ZrNbCGe (#164)
functional: DFT (r2SCAN)
volume per atom: 15.4 Å3/atom

Pb6Sn4S6TeSe3 (Cm)
functional: PET-MAD-S 1.6 (machine-learned potential)
volume per atom: 27.7 Å3/atom

YMoN3 (Ama2)
functional: PET-OMAD-S (machine-learned potential)
volume per atom: 14.4 Å3/atom

Zr2GaC (#166)
functional: DFT (PBEsol)
volume per atom: 16.5 Å3/atom

VO (#129)
functional: DFT (r2SCAN)
volume per atom: 8.8 Å3/atom
measured: VO (Fm-3m): volume 8.74 Å³/atom (diffraction)

Ag3TeS3 (#11)
functional: DFT (PBEsol)
volume per atom: 22.0 Å3/atom

Ti2W10AlCu3 (#42)
functional: DFT (PBEsol)
volume per atom: 14.8 Å3/atom

NiBi2O6 (#136)
functional: PET-OMat-S (machine-learned potential)
volume per atom: 13.3 Å3/atom

PdAgO2 (#10)
functional: r2SCAN-L
volume per atom: 13.4 Å3/atom

ScSb5Se6Te3 (#8)
functional: PET-OMAD-S+D3(BJ) (machine-learned potential)
volume per atom: 25.9 Å3/atom

IrGe (#62)
functional: PET-MAD-S 1.6 (machine-learned potential)
volume per atom: 15.7 Å3/atom
measured: volume 15.37 Å³/atom (diffraction)

Sn2NiF6 (#147)
functional: SevenNet-0 (machine-learned potential)
remark: doubtful: it relaxed to a cell whose proportions differ from the given one's by over 8%
volume per atom: 14.9 Å3/atom

Cs2CaI4 (#139)
functional: PET-MAD-S 1.6 (machine-learned potential)
volume per atom: 51.8 Å3/atom

Ag2CuAl4 (Imm2)
functional: DFT (PBEsol)
volume per atom: 15.4 Å3/atom

NiPdCu4Si2 (#65)
functional: DFT (r2SCAN)
volume per atom: 11.9 Å3/atom

Bi2SbTe (R-3m)
functional: PET-MAD-S 1.6 (machine-learned potential)
remark: doubtful: it relaxed to a cell whose proportions differ from the given one's by over 8%
volume per atom: 32.6 Å3/atom

YRhP (#109)
functional: DFT (PBEsol)
volume per atom: 18.0 Å3/atom

Cd5HgS3Se3 (#8)
functional: DFT (r2SCAN)
volume per atom: 27.3 Å3/atom

Rh2Ga2Ge (P-3m1)
functional: r2SCAN+D3(BJ)-ATM
volume per atom: 15.4 Å3/atom

PbSe (#194)
functional: hybrid DFT (HSE06)
volume per atom: 29.8 Å3/atom
measured: PbSe (Fm-3m): volume 28.67 Å³/atom (298 K, diffraction)

WCl3Br (Immm)
functional: rVV10
volume per atom: 24.6 Å3/atom

Hf2TiGe2 (#12)
functional: hybrid DFT (HSE06)
volume per atom: 18.2 Å3/atom

PtCu4Ag (#12)
functional: DFT (r2SCAN)
volume per atom: 13.1 Å3/atom

AgCuInGaSe2Te2 (#5)
functional: DFT (r2SCAN)
volume per atom: 27.6 Å3/atom